First-principles data

Formula & Symmetry & Case & Method & Average volume per atom [A^3/atom] & observed \\
\hline
zirconium titanate & I-4m2, tetragonal & (001) in-plane biaxial strain of +1% & PET-OMat-S+D3(BJ) (machine-learned potential) & 13.0 & - \\
iron distannide & Fmmm, orthorhombic & -1% strain applied along the [001] axis & SevenNet-0 (machine-learned potential) & 18.6 & unstrained FeSn2 (I4/mcm): volume = 18.92 Å³/atom (295 K, diffraction) \\
monoclinic NiTi & - & (010) in-plane biaxial strain of -3% & r2SCAN meta-GGA & 13.1 & unstrained NiTi (P21/m): volume = 13.64 Å³/atom (diffraction) \\
Sb$_{2}$TeSe & P3m1, trigonal & - & PBE+D3(BJ) & 28.9 & - \\
lanthanum hexaboride & Pm-3m, cubic & - & DFT-LDA & 9.8 & volume = 10.26 Å³/atom (diffraction) \\
Ag$_{3}$CuAl$_{8}$ & C222, orthorhombic & (001) in-plane biaxial strain of +0.8% & EAM (force field) & 17.9 & - \\
Li$_{2}$F & P-3m1, trigonal & +1.6% strain applied along the [11-20] axis & PET-OMAD-S (machine-learned potential) & 11.7 & - \\
Mg$_{4}$SnGeSi$_{2}$N$_{8}$ & P1, triclinic & -2% strain applied along the [001] axis & MACE-MPA-0 (machine-learned potential) & 12.0 & - \\
perovskite-type LaRh$_{3}$B & - & - & r2SCAN meta-GGA & 15.5 & volume = 15.42 Å³/atom (diffraction) \\
Nb2WCN2 & P3m1 & +1.6% uniaxial strain along [0001] & DFT (PBE) & 11.0 & - \\
La$_{2}$LuAlO$_{6}$ & C2/m, monoclinic & -0.8% strain applied along the [001] axis & r2SCAN meta-GGA & 12.7 & - \\
lanthanum fluoride & Pnma, orthorhombic & +1% strain applied along the [100] axis & PET-OMat-S (machine-learned potential) & 14.6 & unstrained LaF3 (P-3c1): volume = 13.80 Å³/atom (diffraction) \\
TaNbFe$_{4}$In$_{2}$ & R-3m, rhombohedral & (0001) in-plane biaxial strain of +1.2% & PET-OMAD-S (machine-learned potential) & 14.1 & - \\
SnZnO$_{2}$ & P4mm, tetragonal & - & SevenNet-l3i5+D3(BJ) (machine-learned potential) & 16.4 & - \\
In$_{4}$O$_{4}$SeS & P-6m2, hexagonal & (0001) in-plane biaxial strain of +1% & SevenNet-0 (machine-learned potential) & 16.0 & - \\
Fe4GeSi3 & R3 & - & MACE-MPA-0 (machine-learned potential) & 11.2 & - \\
1T-tin diselenide & - & (0001) in-plane biaxial strain of +1.2% & revPBE+D3(BJ) & 24.9 & unstrained SnSe2 (P-3m1): volume = 25.64 Å³/atom (diffraction) \\
CaPbTi$_{2}$O$_{6}$ & P4mm, tetragonal & -1.2% strain applied along the [110] axis & PET-OMAD-S (machine-learned potential) & 12.1 & - \\
Ni$_{3}$Sn$_{2}$Bi$_{2}$ & Cm, monoclinic & -2% strain applied along the [100] axis & SevenNet-0 (machine-learned potential) & 19.7 & - \\
Hf$_{3}$ZrC$_{2}$N$_{2}$ & C2/m, monoclinic & - & DFT (PBE) & 12.2 & - \\
PtAuNi$_{2}$Si$_{2}$ & P3m1, trigonal & - & rSCAN & 14.0 & - \\
Hf$_{3}$Zr$_{3}$Ti$_{2}$O$_{16}$ & C2, monoclinic & - & MACE-MPA-0+D3(BJ) (machine-learned potential) & 11.1 & - \\
Ba$_{3}$SrO$_{2}$Br$_{4}$ & Cm, monoclinic & - & DFT (PBE) & 32.0 & - \\
ZnSnCSe & I2$_{1}$2$_{1}$2$_{1}$, orthorhombic & +0.75% strain applied along the [010] axis & DFT (PBE) & 19.9 & - \\
YCo3 & R-3m & -2.4% biaxial strain in the (0001) plane & DFT (PBEsol) & 13.4 & unstrained YCo3 (R-3m): volume = 14.79 Å³/atom (diffraction) \\
GaS & Fm-3m & - & DFT (PBE) & 18.3 & GaS (P63/mmc): volume = 21.57 Å³/atom (diffraction) \\
ZrNi2 & Fd-3m & at 1.5 GPa & EAM (force field) & 13.3 & ZrNi2 (Fd-3m) at ambient pressure: volume = 13.78 Å³/atom (diffraction) \\
HfRuN$_{2}$ & P-6m2, hexagonal & - & DFT-LDA & 10.4 & - \\
Sn$_{2}$GeSi & P-4m2, tetragonal & P = 3 GPa & r2SCAN+SOC & 26.8 & - \\
silver indium telluride & R3m, rhombohedral & (11-20) in-plane biaxial strain of -0.8% & DFT (PBE) & 35.1 & unstrained AgInTe2 (I-42d): volume = 33.02 Å³/atom (diffraction) \\
lanthanum tantalate & P-4m2, tetragonal & - & CHGNet 0.3.0 (machine-learned potential) & 12.7 & LaTaO4 (Cmc21): volume = 13.61 Å³/atom (diffraction) \\
NaLaHf2O6 & I-42m & - & DFT (PBEsol) & 13.1 & - \\